DFT results

DFT (r2SCAN) run on zinc-blende SnC (space group F-43m) finished: Hill-averaged Poisson ratio = 0.223, Vickers hardness predicted by an empirical model = 13.98 GPa, isotropic aggregate VP = 6.212 km/s, transverse acoustic velocity vT in polycrystalline form = 3.707 km/s, θD from the mean sound velocity = 483.7 K
DFT (LDA) run on LuZn3PAs2 (space group P-6m2), -1% uniaxial strain along [0001] finished: theoretical direct gap Eg,dir = 0.684 eV
MACE-MPA-0 (machine-learned potential) run on LiAuSb (space group P4/nmm) (remark: without LO-TO splitting) finished: highest phonon wavenumber at q = 0 (without LO–TO splitting) = 279 cm-1
PET-OMAD-S (machine-learned potential) run on stannite Ag2ZnSnS4, +1.6% biaxial strain in the (100) plane finished: volume = 22.4 Å³ per atom
PBE+D3(BJ) run on ordered WSe1.75Te0.25 (space group P3m1) finished: volume = 20.4 Å³ per atom
WC run on CoCu2In (space group P4mm) finished: magnetic moment = 0.14 μB/atom
DFT (LDA) run on CoAg3 (space group P-6m2) (remark: doubtful: it includes the strain energy of another functional's geometry) finished: enthalpy of formation = 0.33 eV atom⁻¹
PBEsol0 run on hexagonal GeO2 finished: theoretical direct gap Eg,dir = 5.820 eV [experiment: band gap 6.6 eV (hexagonal, quartz type)]
optB88-vdW run on ordered W0.5Mo0.5Se2 (space group P-6m2) finished: volume = 21.3 Å³ per atom
DFT (r2SCAN) run on AuCuNiSn (space group Pmn21) finished: theoretical VBM–CBM gap = 0.00 eV
DFT (PBE) run on SnCSi6 (space group P-42m), +2.25% uniaxial strain along [001], other dimensions held finished: ⟨dNN⟩ = 2.194 Å, smallest first-neighbour distance of carbon = 2.046 Å, longest C bond length in the first coordination shell = 2.046 Å
DFT (r2SCAN) run on LiZnN (space group P-43m) finished: theoretical VBM–CBM gap = 1.33 eV [experiment: LiZnN (F-43m): band gap 1.98 eV (photoacoustic spectroscopy)]
DFT (LDA) run on ZnMn2O4 (space group Imma) finished: magnetic moment = 0.29 μB/atom
rigid-ion Morse (force field) run on SnSi2O6 (space group C2), +1% uniaxial strain along [100] finished: volume = 14.9 Å³ per atom
DFT (PBEsol) run on WCo2Al (space group Fm-3m), spins alternating (001) planes finished: magnetic moment = 0.00 μB/atom
SCAN run on Na3InF6 (space group Fm-3m) (remark: doubtful) finished: hole effective mass (harmonic mean over directions) = 2.893 m₀
GFN1-xTB (tight binding) run on ordered Ge0.25Si0.75C (space group P3m1) finished: hole effective mass (harmonic mean over directions) = 0.946 m₀
PET-MAD-S 1.6 (machine-learned potential) run on B2 ZnTi (space group Pm-3m) finished: volume = 15.3 Å³ per atom
DFT (PBE) run on Mn2CuAuIn8 (space group P422) finished: average DOS within approximately ±0.4 eV of the Fermi level = 0.531 states/eV per atom, electron spin polarization in an energy window around EF = 1.68 %, largest local spin magnetic moment μ_spin = 3.239 Bohr magnetons
MACE-MPA-0 (machine-learned potential) run on BeZnSTe (space group Cm), +0.8% biaxial strain in the (001) plane finished: volume = 21.3 Å³ per atom
GW (G0W0 from PBE) run on YNbO4 (space group P-4m2), at 8 GPa finished: theoretical direct gap Eg,dir = 3.180 eV [experiment: YNbO4 (monoclinic fergusonite, C2/c) at ambient pressure: band gap 4.55 eV (powder, UV-vis diffuse reflectance)]
PET-OMAD-S+D3(BJ) (machine-learned potential) run on Sn3TiS4Se4 (space group P-3m1) (remark: without LO-TO splitting) finished: highest phonon wavenumber at q = 0 (without LO–TO splitting) = 334 cm-1
SevenNet-0 (machine-learned potential) run on Hf3CoNiSi3 (space group Amm2) finished: bulk modulus = 171 GPa
HSE06@PBE run on LiLaSn2O6 (space group Pmm2) finished: theoretical VBM–CBM gap = 3.47 eV
DFT (PBE) run on CaSnF4 (space group P21) finished: volumetric mass density = 3.617 g/cm³, lattice constant a = 5.442 Å, lattice parameter b = 5.283 Å, c-axis lattice parameter = 7.497 Å, β (conventional cell) = 90.37 degrees, avg. NN distance at the Ca site (6 neighbors) = 2.305 Å
PET-MAD-S 1.6 (machine-learned potential) run on PtSn3P2 (space group P1), -1.6% biaxial strain in the (001) plane finished: strain energy Es = 5.166 meV atom⁻¹, ⟨σ∥⟩ (tension positive) = -2.227 GPa
PET-MAD-S 1.6 (machine-learned potential) run on Mg2Zn2Se3Te (space group P3m1) finished: Hill-averaged shear modulus GH = 20.27 GPa, Hill-averaged Young's modulus = 53.33 GPa, elastic stiffness coefficient c11 = 76.31 GPa, elastic stiffness coefficient c12 = 34.47 GPa, elastic stiffness coefficient c13 = 29.30 GPa, elastic stiffness coefficient c33 = 96.30 GPa
HSE06@PBE run on Ta2O5 (space group Pmmn) finished: theoretical direct gap Eg,dir = 4.541 eV [experiment: Ta2O5 (Amm2): band gap 4.0 eV (powder, diffuse reflectance)]
DFT (PBE) run on ordered EuGa0.5Al1.5 (space group R-3m), -2.25% biaxial strain in the (0001) plane, other dimensions held (remark: doubtful) finished: average DOS within approximately ±0.2 eV of the Fermi level = 1.088 states/eV per atom, electron spin polarization in an energy window around EF = 63.40 %
DFT (PBEsol) run on corundum-type Ga2O3 finished: CBM effective mass = 0.22 m₀ [experiment: Ga2O3 (alpha (corundum, rhombohedral), R-3c): electron mass 0.297 m_e (film, in the basal plane, infrared ellipsometry)]
DFT (PBE) run on InB3Sb4 (space group Pmm2) finished: average DOS within approximately ±0.2 eV of the Fermi level = 0.169 states/eV per atom
DFT (PBEsol) run on ordered Si0.375Ge0.625 (space group Pm) finished: smallest first-neighbour distance of silicon = 2.356 Å, longest Si bond length in the first coordination shell = 2.429 Å